{"compound": "cubic intermetallic Nb6AlIn", "space_group": "Pm-3", "system": "neutral Nb-on-In antisite defect (Nb_In), 32-atom cell, from the pure elements", "method": "PET-OMAD-S (machine-learned potential)", "formation enthalpy [eV]": 0.03}
{"compound": "orthorhombic GeS", "space_group": "Pnma", "system": "sheet, 3 layers", "method": "HSE03", "IP [eV]": 5.18, "expt.": "GeS (orthorhombic layered, Pnma): ionisation energy 5.74 eV (XPS)"}
{"compound": "ThCl4", "space_group": "I41/amd", "system": "(110) surface, 17.9 Å film", "method": "r2SCAN+D3(BJ)-ATM", "theoretical direct gap Eg,dir [eV]": 4.114}
{"compound": "rhombohedral LiAgF2 (lithium silver fluoride)", "space_group": "R-3m", "system": "(10-10) face, 3.4 Å film", "method": "revPBE+D3(BJ)", "theoretical E_gap [eV]": 0.00}
{"compound": "B2 RuAl", "space_group": "Pm-3m", "method": "GGA-PBEsol", "density of states within about 0.2 eV of the Fermi energy [states/eV per atom]": 0.803, "mean magnitude of the group velocity on the Fermi surface [10⁵ m/s]": 5.517}
{"compound": "TiV3Al2C2", "space_group": "P3m1", "system": "Ge substituting for Al (next to 6 Al and 6 V), 1 in 8", "method": "AM05", "remark": "doubtful: it includes the strain energy of another functional's geometry", "substitutional energy [eV]": -0.11}
{"compound": "trigonal NbN (niobium nitride)", "space_group": "P-3m1", "system": "O atom occupying a N lattice site (O_N), 1 in 18", "method": "r²SCAN", "a-axis lattice constant [Å]": 2.921, "length of lattice vector c [Å]": 5.865, "average distance from the dopant site to its 6 nearest neighbors [Å]": 2.274, "change in average atomic volume [%]": -0.005}
{"compound": "tetragonal HgCr2S4 (mercury chromium sulfide)", "space_group": "I4_1/amd", "system": "Sb atom occupying a Hg lattice site (Sb_Hg), 1 in 4", "method": "BLYP", "net spin magnetic moment per cell [μB]": 23.22, "largest on-site spin moment [μB]": 2.767}